Simulation summary

- Be3Al2Si6O18 beryl: BLYP unit cell dimension a 9.347 angstrom, c 9.295 angstrom; vs expt.: a = 9.21, c = 9.17 Å (beryl, emerald variety)
- lawrencite (iron(II) chloride) (R-3m, rhombohedral): optB86b-vdW unit cell dimension a 3.469 angstrom, c 17.580 angstrom; vs expt.: a = 3.578, c = 17.52 Å (lawrencite)
- rhombohedral bismuth iodide: B3LYP (remark: it relaxed far from the starting structure) unit cell dimension a 7.993 angstrom, c 34.708 angstrom; vs expt.: a = 7.522, c = 20.73 Å (trigonal, D0_5 type)
- chalcostibite CuSbS2 (Pnma): vdW-DF-cx unit cell dimension a 6.032 angstrom, b-axis lattice constant 3.778 angstrom, c 14.243 angstrom; vs expt.: a = 6.018, b = 3.796, c = 14.495 Å (diffraction, on the paper's own axes)
- Bi12GeO20 (I23, cubic): revPBE unit cell dimension a 10.462 angstrom; vs expt.: a = 10.146 Å (body-centred cubic)
- tetragonal pentatantalum trisilicide: rev-vdW-DF2 unit cell dimension a 6.534 angstrom, c 11.879 angstrom; vs expt.: a = 9.82 Å (T1, tetragonal)
- BaSn5 (P6/mmm, hexagonal): rev-vdW-DF2 unit cell dimension a 5.424 angstrom, c 7.086 angstrom; vs expt.: a = 5.368, c = 7.097 Å (hexagonal, AlB2-derived variant, 300 K, powder x-ray diffraction with Si internal standard)
- Ba5Ta4O15 (P-3m1, trigonal): rVV10 unit cell dimension a 5.857 angstrom, c 11.935 angstrom; vs expt.: a = 5.776, c = 11.82 Å (5H)